Calculated properties

PBE gives a (111)-oriented surface of vacancy-ordered double perovskite SnRb2Cl6 (space group Fm-3m) (17.5 Å film) a valence band maximum below the vacuum level of 6.9 eV.
PBE predicts that the (100) surface of SnGe4 (space group C2/m) (12.1 Å film, hydrogen-capped) has a CBM depth below vacuum of 4.1 eV.
PBEsol gives O substituting for N (next to 4 Y) in GaY2N3 (space group P3m1) (1 in 12) a unit-cell parameter a of 3.573 Å, a lattice parameter c of 8.578 Å, an average nearest-neighbor distance at the 4-coordinate dopant site of 2.253 Å and a relative change in mean atomic volume of 0.580 %.
LDA gives Al6Ga3In2ScP12 (space group P1) a density of 3.348 g/cc, a mean nearest-neighbour (NN) spacing of 2.361 Å, a unit-cell parameter a of 7.492 Å, a b-axis lattice constant of 7.803 Å, a lattice parameter c of 10.05 Å and an average distance between In and its 4 nearest neighbours of 2.495 Å.
PET-MAD-S 1.6 (machine-learned potential) gives a (100)-oriented surface of NbTaAsP (space group Imm2) (10.1 Å film) an E_surf of 2.5 J/m².
r²SCAN gives the (110) surface of AlN (space group Fm-3m) (10.0 Å film) a CBM depth below vacuum of 3.2 eV. Experiment gives AlN (P63mc) an electron affinity of 1.9 eV.
PBE predicts that the (010) surface of Mg3ZnO4 (space group C2/m) (4.5 Å film) has a calculated minimum direct band gap of 0.634 eV.
LDA gives Ta substituting for Hf in HfNbC2 (space group P4/mmm) (1 in 8) an electronic DOS in a window of about ±0.4 eV centered on the Fermi energy of 0.295 states/eV per atom.
r²SCAN gives VW2Ge6 (space group C2/m) an electronic DOS in a window of about ±0.4 eV centered on the Fermi energy of 0.315 states/eV per atom.
r²SCAN+rVV10 predicts that a sheet of Sb2Se3 (space group Pnma) (1 layer) (remark: doubtful: it includes the strain energy of another functional's geometry) has a formation energy of -0.2 eV atom⁻¹.
PBE+D3(BJ) gives a neutral vacant Te site (site 2 of 2) in Mo3WSe6Te2 (space group P3m1) (36-atom cell) a calculated widest band gap in the vicinity of the Fermi level of 0.264 eV and a calculated HOMO-LUMO gap of 0.070 eV.
r²SCAN predicts that Si has a maximum zone-centre vibrational frequency of the computational cell of 518.0 cm⁻¹.
PBE predicts that TaWSi4 (space group C2/m) has an electronic DOS in a window of about ±0.4 eV centered on the Fermi energy of 0.250 states/eV per atom.
MACE-MPA-0 (machine-learned potential) gives a (111)-oriented surface of L12 NiFe3 (4.1 Å film) an E_surf of 1.9 J/m².
optB86b-vdW gives ordered In0.5Al0.5P (space group P-4m2) (remark: doubtful: it includes the strain energy of another functional's geometry) a formation energy of -0.4 eV atom⁻¹.
AM05 predicts that ordered Ga0.5Al0.5N (space group R3m) has a calculated widest band gap in the vicinity of the Fermi level of 2.850 eV and a calculated HOMO-LUMO gap of 2.850 eV.
PBEsol+D3 predicts that Na3Cl2Br (space group P-6m2) has a hole effective mass (harmonic mean over directions) of 1.035 m0, an isotropic shear modulus μ (Hill approximation) of 11.41 GPa, a VRH Young's modulus of 29.66 GPa, a C11 of 40.70 GPa and a C12 of 19.62 GPa.
WC gives InAu2Lu (space group Fm-3m) an electronic DOS in a window of about ±0.4 eV centered on the Fermi energy of 0.368 states/eV per atom.
PBEsol predicts that a neutral vacant Ti site in TiZrBa2O6 (space group Fm-3m) (40-atom cell) (remark: doubtful: the moment doesn't fit the electron count, so bands are partly filled on this k-mesh) has a net μ_spin per cell of 3.333 Bohr magnetons and a largest atomic spin magnetic moment of 0.405 Bohr magnetons.
rev-vdW-DF2 gives a Bi-for-Se substitution (site 1 of 2) in WSeS (space group P-1) (1 in 8) (remark: doubtful: it includes the strain energy of another functional's geometry) a ΔE_sub of 2.4 eV.
r²SCAN+D3(BJ) gives BeCl2 (space group C2/c) a unit-cell parameter a of 7.325 Å.
PBEsol gives PbKBr3 (space group Amm2) a formation energy of -1.3 eV atom⁻¹.
LDA predicts that a sheet of CdCl2-type NiCl2 (space group R-3m) (2 layers) has a CBM depth below vacuum of 5.9 eV.
PBE gives the (010) surface of SnGeO4 (space group Cmmm) (10.0 Å film) a CBM depth below vacuum of 6.3 eV.
r²SCAN predicts that a Ga-for-Ni substitution in Al3NiPt (space group P3m1) (1 in 6) (remark: doubtful) has a ΔE_sub of 1.6 eV.
LDA gives Mg2Zn2CdO5 (space group Cm) (remark: doubtful) a hole effective mass (harmonic mean over directions) of 0.599 m0.
MACE-MPA-0 (machine-learned potential) gives a Br-for-S substitution (site 3 of 3) in monoclinic Ga2S3 (1 in 18) a ΔE_sub of -0.3 eV.
PBEsol predicts that Mn2NiO3 (space group P-3m1) has a formation energy of -1.0 eV atom⁻¹.
PBE gives a (110)-oriented surface of GaAgCs2F6 (space group Fm-3m) (9.5 Å film) a calculated minimum direct band gap of 2.619 eV.
HSE06 predicts that CdCl2-type CoCl2 has a calculated electronic band gap of 4.2 eV. Measurements on CoCl2 (R-3m) find an optical gap of 3.35 eV (single crystal, charge-transfer absorption edge).
PBEsol predicts that a (100)-oriented surface of BaSeS3 (space group P2_1/m) (16.3 Å film) has a mean nearest-neighbour (NN) spacing of 2.398 Å, a distance between the top and bottom atomic planes of the slab of 14.67 Å and a minimum interatomic distance of 2.174 Å.
MS2 predicts that a sheet of germanane (GeH) (space group P-3m1) (2 layers) has a hole effective mass (harmonic mean over directions) of 0.132 m0.